First-principles data

- MgTiOs2 intermetallic (Cmmm, No. 65): PBEsol density of states within about 0.4 eV of the Fermi level 0.922 states/eV per atom, shear modulus (Hill average) 86.28 GPa, Young's modulus (Hill average) 224.0 GPa, Poisson's ratio (Hill average) 0.298, longitudinal speed of sound in a polycrystal 4.838 km/s, transverse speed of sound in a polycrystal 2.593 km/s
- Fe3Ge (iron germanide) (Fm-3m, No. 225): r2SCAN-L density of states within about 0.4 eV of the Fermi level 0.854 states/eV per atom, spin polarisation near the Fermi level -36.75 %, largest spin moment on one atom 2.534 μB; vs observed: Fe3Ge (Pm-3m): ordered moment 2.2 μB (for Fe, magnetization and Mossbauer spectroscopy)
- Ti6NbMoC4 (titanium niobium molybdenum carbide) (R3m, No. 160), lead substitutional on titanium (site 1 of 2), 1 out of 12: vdW-DF2 density of states within about 0.4 eV of the Fermi level 0.721 states/eV per atom
- La3NiAl5 (P31m), Si substituting for Al (9-fold site), 1 in 15: PBEsol density of states within about 0.4 eV of the Fermi level 0.668 states/eV per atom
- ScAg2In4 intermetallic (P4/mmm, No. 123), cadmium substitutional on indium, 1 out of 16: LDA density of states within about 0.4 eV of the Fermi level 0.387 states/eV per atom
- NbTi5Si6 (Immm), neutral N interstitial, 24-atom cell: r2SCAN density of states within about 0.4 eV of the Fermi level 0.507 states/eV per atom
- PdNb2S6 (palladium niobium sulfide) (C2/m, No. 12), tungsten substitutional on niobium, 1 out of 6: TM density of states within about 0.4 eV of the Fermi level 0.180 states/eV per atom
- Zr4TaNb3N8 (zirconium tantalum niobium nitride) (Amm2, No. 38), sulfur substitutional on nitrogen (next to 3 Nb, 1 Ta and 2 Zr), 1 out of 16: PBEsol density of states within about 0.4 eV of the Fermi level 0.396 states/eV per atom
- Hf2CSe MAX phase, neutral hafnium vacancy, 32-atom simulation cell: TM density of states within about 0.4 eV of the Fermi level 0.225 states/eV per atom
- NiCuSn4 intermetallic (P4/mmm, No. 123), cadmium substitutional on tin, 1 out of 16: SOGGA density of states within about 0.4 eV of the Fermi level 0.407 states/eV per atom
- Hf3TiN4 (P4/mmm), O substituting for N (next to 2 Hf and 4 Ti), 1 in 16: LDA density of states within about 0.4 eV of the Fermi level 0.354 states/eV per atom
- Zr6ZnBiSb (zirconium zinc bismuth antimonide) (P-6, No. 174): PBEsol density of states within about 0.4 eV of the Fermi level 0.737 states/eV per atom, energy of mixing from Zr6ZnSb2 and Zr6ZnBi2 in the P-62m structure -0.065 meV/atom
- SrMg4AgZn2 intermetallic (R-3m, No. 166): LDA density of states within about 0.4 eV of the Fermi level 0.426 states/eV per atom
- AlB2 (aluminum boride) (P6/mmm, No. 191), cobalt substitutional on aluminum, 1 out of 18: r2SCAN (remark: doubtful) density of states within about 0.4 eV of the Fermi level 0.108 states/eV per atom, net spin moment of the cell 2.296 μB
- Mg2Y3Sc (P4/mmm), neutral Sc-on-Mg antisite, 54-atom cell: r2SCAN+rVV10 density of states within about 0.4 eV of the Fermi level 1.252 states/eV per atom
- Ni4Au2Sn7 (C2/m): optPBE-vdW density of states within about 0.4 eV of the Fermi level 0.392 states/eV per atom
- NpCo2Si2 (I4/mmm): r2SCAN (remark: not the ground state) density of states within about 0.4 eV of the Fermi level 0.818 states/eV per atom, spin polarisation near the Fermi level 40.43 %, largest spin moment on one atom 3.336 μB
- TaMoC2 (tantalum molybdenum carbide) (P-6, No. 174), neutral tantalum vacancy (site 2 of 3), 36-atom simulation cell: HSE06 density of states within about 0.4 eV of the Fermi level 0.275 states/eV per atom
- Zr4ZnO2 (zirconium zinc oxide) (P21/m, No. 11): SG4 density of states within about 0.4 eV of the Fermi level 0.490 states/eV per atom
- La4Pt intermetallic (I4/m, No. 87), zinc substitutional on platinum, 1 out of 5: SOGGA density of states within about 0.4 eV of the Fermi level 1.243 states/eV per atom
- Nb3AuN (niobium gold nitride) (R-3m, No. 166): HSE06 density of states within about 0.4 eV of the Fermi level 0.570 states/eV per atom
- CaMg2Zn9 intermetallic (C2/m, No. 12), neutral magnesium vacancy, 36-atom simulation cell: BEEF-vdW density of states within about 0.4 eV of the Fermi level 0.289 states/eV per atom
- ZrTiAu6 (C2/m), Nb substituting for Zr, 1 in 4: PBEsol density of states within about 0.4 eV of the Fermi level 0.601 states/eV per atom
- Ta4VNi intermetallic (Amm2, No. 38): r2SCAN-L density of states within about 0.4 eV of the Fermi level 1.107 states/eV per atom
- Ti2W5 intermetallic (Fmmm, No. 69): r2SCAN density of states within about 0.4 eV of the Fermi level 0.797 states/eV per atom
- CaYRhPd (F-43m): r2SCAN density of states within about 0.4 eV of the Fermi level 0.427 states/eV per atom
- L12 PtNi3, scandium substitutional on platinum, 1 out of 8: PBEsol density of states within about 0.4 eV of the Fermi level 1.481 states/eV per atom, spin polarisation near the Fermi level -47.27 %, net spin moment of the cell 15.91 μB, largest spin moment on one atom 0.634 μB
- Sn2GeSi (P63mc, No. 186): HSE06 density of states within about 0.4 eV of the Fermi level 0.150 states/eV per atom
- ScHf2ZrN4 (scandium hafnium zirconium nitride) (P2/m, No. 10), neutral zirconium vacancy, 32-atom simulation cell: MS0 density of states within about 0.4 eV of the Fermi level 0.224 states/eV per atom
- SrAg2Zn intermetallic (R3m, No. 160): MVS density of states within about 0.4 eV of the Fermi level 0.440 states/eV per atom
- TaNb2W6Al3 intermetallic (Immm, No. 71): HSE06 (remark: doubtful: it relaxed to a cell whose proportions differ from the given one's by over 8%) density of states within about 0.4 eV of the Fermi level 0.532 states/eV per atom, energy of mixing from TaW2Al and NbW2Al in the Fm-3m structure -5.338 meV/atom
- Au5Cu7 intermetallic (C2/m, No. 12), neutral gold vacancy (next to 5 Au and 7 Cu), 36-atom simulation cell: r2SCAN density of states within about 0.4 eV of the Fermi level 0.291 states/eV per atom